First-principles data

Task: estimate the r2SCAN result for Fr2NbSeCl5 (I4mm).
Answer: hole mass (harmonic mean over directions) 1.733 m_e

Task: estimate the LDA result for CdGe3I8 (R-3m).
Answer: bulk modulus 19 GPa

Task: estimate the SevenNet-l3i5 (machine-learned potential) result for Na2Ga2SeTe3 (C2).
Answer: lowest optical phonon at the zone centre (negative if imaginary) 31.62 cm⁻¹

Q: What does r2SCAN give for AlBN2 (P3m1) (P = 2 GPa)?
A: The lattice constant a is 2.850 Å, the lattice constant c is 4.639 Å, the density is 3.350 g/cm³, the mean distance to the nearest neighbour is 1.638 Å, the shortest distance from B to its first shell of neighbours is 1.516 Å and the longest distance from B to its first shell of neighbours is 1.516 Å.

Q: What does HSE06 give for Cs2K3NaH4F2 (C2) (biaxial ε∥ = +1.5%, (001) plane)?
A: The computed smallest direct gap is 4.294 eV.

Task: estimate the PBEsol result for Sc2O (P-3m1).
Answer: phonon-limited resistivity at 300 K 48.7 μΩ cm

Q: What does PBEsol give for anti-Ruddlesden–Popper Ca4As2O (I4/mmm)?
A: The volume is 22.0 Å³/atom.

Task: estimate the SCAN+rVV10 result for omega-zirconium (P6/mmm).
Answer: volume 22.8 Å³/atom
Experimentally, Zr (Im-3m) has a volume of 23.72 Å³/atom (diffraction).

Task: estimate the r2SCAN result for Zr5Hg (P4/mmm) (remark: without LO-TO splitting).
Answer: highest zone-center phonon frequency 190 cm-1

Q: What does rev-vdW-DF2 give for ZrWMo2Si8 (P4/mmm)?
A: The volume is 14.2 Å³/atom.

Task: estimate the GFN1-xTB (tight binding) result for SiC (Imm2) (+2.25% biaxial strain in the (010) plane).
Answer: computed band gap 1.32 eV
Experimentally, unstrained SiC (α, P63mc) has a band gap of 3.0 eV (300 K, indirect).

Task: estimate the N12 result for Rh4PtAl5 (P4/mmm).
Answer: formation energy -1.04 eV/atom

Q: What does PBEsol+DMFT give for Ti6In2O (P-3m1)?
A: The largest lasting moment of a d shell in the paramagnet is 0.292 μB, the largest instantaneous moment of a d shell is 1.669 μB and the mass enhancement of the quasiparticles is 1.377.

Q: What does r2SCAN give for PbSnS2 (R-3m) (remark: without LO-TO splitting)?
A: The highest zone-center phonon frequency is 229 cm-1.

Q: What does PET-OMat-S (machine-learned potential) give for rock-salt CaO (Fm-3m) (+1.6% uniaxial strain along [110])?
A: The volume is 14.3 Å³/atom.
When unstrained CaO (Fm-3m) is measured, the volume is 13.92 Å³/atom (300 K, diffraction).

Task: estimate the r2SCAN result for ZnSiS3 (R-3) (remark: doubtful).
Answer: hole mass (harmonic mean over directions) 0.586 m_e